First-principles data

Task: estimate the rev-vdW-DF2 result for hexagonal GST-147 (ε_biax = +1% in the (0001) plane).
Answer: a 4.347 Å, length of lattice vector c 23.39 Å, mass density 6.301 g/cc, mean NN distance 3.044 Å, shortest center-to-vertex distance in the Ge coordination polyhedron 3.016 Å and distance from Ge to its farthest first-shell neighbor 3.016 Å
In experiments on unstrained GeSb4Te7 (hexagonal, P-3m1), a = 4.21, c = 23.65 Å. In experiments on unstrained GeSb4Te7 (trigonal, P-3m1), the density is 6.503 g/cm³ (calculated from lattice parameters).

Q: What does PBE give for Ag6 I2 S1 Te1 (C2, monoclinic) (under uniaxial strain of -1.5% in the [001] direction)?
A: The a is 7.204 Å, the b is 7.416 Å, the length of lattice vector c is 10.06 Å, the mass density is 6.558 g/cc, the mean NN distance is 2.688 Å and the shortest center-to-vertex distance in the Ag coordination polyhedron is 2.531 Å.

Task: estimate the PBEsol result for Pb2SnTiO6 (lead tin titanium oxide) (P4/mmm, tetragonal).
Answer: a 4.010 Å, length of lattice vector c 7.967 Å, mass density 8.774 g/cc and mean NN distance 2.131 Å

Task: estimate the PBEsol result for the Mn-Co-Ni compound MnCoNi6 (R-3m, rhombohedral) (at p = 8 GPa).
Answer: a 3.882 Å, length of lattice vector c 19.00 Å, mass density 9.364 g/cc, mean NN distance 2.364 Å, shortest center-to-vertex distance in the Mn coordination polyhedron 2.380 Å and distance from Mn to its farthest first-shell neighbor 2.381 Å

Q: What does PBE give for ordered Mg0.75Zn0.25Te (P-43m, cubic) (ε_biax = +1% in the (111) plane)?
A: The a is 6.456 Å, the mass density is 4.005 g/cc, the mean NN distance is 2.750 Å, the shortest center-to-vertex distance in the Mg coordination polyhedron is 2.813 Å, the distance from Mg to its farthest first-shell neighbor is 2.827 Å and the ε⊥ (normal to the (111) plane) is -0.749 %.

Q: What does PBEsol give for paraelectric cesium dihydrogen phosphate?
A: The a is 4.874 Å, the b is 6.259 Å, the length of lattice vector c is 7.815 Å, the mass density is 3.317 g/cc, the mean NN distance is 1.470 Å and the β (conventional cell) is 105.1 degrees.
In the lab, CsH2PO4 (P21/m) shows a = 7.912, b = 6.383, c = 4.88 Å (X-ray diffraction, on the paper's own axes) and a density of 3.2 g/cm³ (monoclinic).

Q: What does PBEsol give for HfPt6Si6 (hafnium platinum silicide) (P6/mmm, hexagonal) (at p = 2.5 GPa)?
A: The a is 5.430 Å, the length of lattice vector c is 7.703 Å, the mass density is 12.81 g/cc, the mean NN distance is 2.484 Å, the shortest center-to-vertex distance in the Hf coordination polyhedron is 2.646 Å and the distance from Hf to its farthest first-shell neighbor is 2.646 Å.

Task: estimate the PBEsol result for the Fe-Pt-Pd-Ni compound FePtPdNi (R3m, rhombohedral) (ε_biax = +1% in the (10-10) plane).
Answer: a 2.659 Å, length of lattice vector c 25.73 Å, mass density 13.04 g/cc, mean NN distance 2.541 Å, shortest center-to-vertex distance in the Pt coordination polyhedron 2.649 Å and distance from Pt to its farthest first-shell neighbor 2.857 Å

Q: What does PBEsol give for Al1 As2 Ga2 P1 (Pm, monoclinic) (ε_biax = -1% in the (001) plane)?
A: The a is 6.781 Å, the b is 3.920 Å, the length of lattice vector c is 9.738 Å, the mass density is 4.455 g/cc, the mean NN distance is 2.393 Å and the shortest center-to-vertex distance in the Al coordination polyhedron is 2.385 Å.

Task: estimate the r2SCAN result for an isolated sheet of ZnI2 (zinc iodide).
Answer: a 4.175 Å, mean NN distance 2.631 Å and thickness excluding van der Waals radii 3.204 Å

Q: What does PBE+D3(BJ) give for VPtTe4 (P2/m) (+3% biaxial strain in the (100) plane)?
A: The a is 5.428 Å, the b is 3.949 Å, the length of lattice vector c is 7.042 Å, the mass density is 8.321 g/cc, the mean NN distance is 2.712 Å and the shortest center-to-vertex distance in the Te coordination polyhedron is 2.691 Å.

Q: What does PBEsol give for TaNbO5 (tantalum niobium oxide) (P2/m, monoclinic)?
A: The a is 5.681 Å, the b is 3.559 Å, the length of lattice vector c is 11.98 Å, the mass density is 4.851 g/cc, the mean NN distance is 1.856 Å and the β (conventional cell) is 90.06 degrees.

Task: estimate the PBEsol result for CdHgZn2Se4 (cadmium mercury zinc selenide) (P3m1, trigonal) (ordered P3m1 structure with 20% unlike-atom pairs).
Answer: a 4.135 Å, length of lattice vector c 13.73 Å, mass density 6.202 g/cc and mean NN distance 2.515 Å

Task: estimate the PBEsol result for Ge4 Pb1 Si3 (P3m1, trigonal).
Answer: a 4.011 Å, length of lattice vector c 26.88 Å, mass density 5.160 g/cc, mean NN distance 2.436 Å, shortest center-to-vertex distance in the Ge coordination polyhedron 2.392 Å and distance from Ge to its farthest first-shell neighbor 2.727 Å

Q: What does PBE give for ScIn2GaN4 (scandium indium gallium nitride) (P3m1, trigonal) (at p = 2.5 GPa)?
A: The a is 3.456 Å, the length of lattice vector c is 11.13 Å, the mass density is 5.774 g/cc, the mean NN distance is 2.064 Å, the shortest center-to-vertex distance in the Ga coordination polyhedron is 1.945 Å and the distance from Ga to its farthest first-shell neighbor is 2.071 Å.

Q: What does PBE give for Sr2MgReO6 (strontium magnesium rhenium oxide) (Fm-3m, cubic)?
A: The a is 7.973 Å, the mass density is 6.314 g/cc, the mean NN distance is 2.123 Å, the shortest center-to-vertex distance in the Sr coordination polyhedron is 2.819 Å and the distance from Sr to its farthest first-shell neighbor is 2.819 Å.

Q: What does PBEsol give for ordered AlAs0.5Sb0.5 (P3m1, trigonal)?
A: The a is 4.176 Å, the length of lattice vector c is 6.889 Å, the mass density is 4.000 g/cc, the mean NN distance is 2.520 Å, the shortest center-to-vertex distance in the Sb coordination polyhedron is 2.613 Å and the distance from Sb to its farthest first-shell neighbor is 2.668 Å.

Task: estimate the PBEsol result for TiNiSi2 (titanium nickel silicide) (P4/mmm, tetragonal).
Answer: a 3.773 Å, length of lattice vector c 3.495 Å, mass density 5.433 g/cc, mean NN distance 2.571 Å, shortest center-to-vertex distance in the Ti coordination polyhedron 2.571 Å and distance from Ti to its farthest first-shell neighbor 2.668 Å

Task: estimate the PBE result for Nd3Fe20Ge6 (Fm-3m).
Answer: a 11.96 Å

Q: What does r2SCAN give for CdZn2Te3 (C2221)?
A: The a is 6.280 Å, the b is 18.72 Å, the length of lattice vector c is 6.254 Å, the mass density is 5.655 g/cc, the mean NN distance is 2.681 Å and the shortest center-to-vertex distance in the Zn coordination polyhedron is 2.648 Å.

Q: What does PBE give for the Ni-Sn compound Ni3Sn4 (C2/m, monoclinic) (under uniaxial strain of -0.5% in the [010] direction)?
A: The a is 12.33 Å, the b is 4.078 Å, the length of lattice vector c is 5.281 Å, the mass density is 8.428 g/cc, the mean NN distance is 2.609 Å and the shortest center-to-vertex distance in the Ni coordination polyhedron is 2.556 Å.
As measured, Ni3Sn4 (C2/m) has a = 12.214, b = 4.06, c = 5.219 Å (diffraction, on the paper's own axes). As measured, unstrained Ni3Sn4 (C2/m) has a density of 8.65 g/cm³ (298 K).

Task: estimate the PBEsol result for ScTaO4 (Pnc2) (-0.8% uniaxial strain along [001]).
Answer: a 5.126 Å, b 4.792 Å, length of lattice vector c 5.620 Å, mass density 6.974 g/cc, mean NN distance 1.949 Å and shortest center-to-vertex distance in the O coordination polyhedron 1.915 Å

Q: What does PBE give for ordered Sn0.3Si0.2Ge0.5 (R3m, rhombohedral) (under uniaxial strain of +0.8% in the [0001] direction)?
A: The a is 4.213 Å, the length of lattice vector c is 52.35 Å, the mass density is 4.800 g/cc, the mean NN distance is 2.547 Å, the shortest center-to-vertex distance in the Si coordination polyhedron is 2.449 Å and the distance from Si to its farthest first-shell neighbor is 2.647 Å.

Q: What does PBEsol give for Ba2 Ca1 O6 Te1 (Fm-3m, cubic) (at p = 6 GPa)?
A: The a is 8.268 Å, the mass density is 6.325 g/cc, the mean NN distance is 2.152 Å, the shortest center-to-vertex distance in the Ca coordination polyhedron is 2.212 Å, the distance from Ca to its farthest first-shell neighbor is 2.212 Å and the relative volume change is -4.515 %.
Experimentally, Ba2 Ca1 O6 Te1 (cubic double perovskite (elpasolite type), Fm-3m) at ambient pressure has a = 8.354 Å (single crystal, 293 K, single-crystal X-ray diffraction). Experimentally, Ba2 Ca1 O6 Te1 (perovskite-type, Fm-3m) at ambient pressure has a density of 6.04 g/cm³ (X-ray density).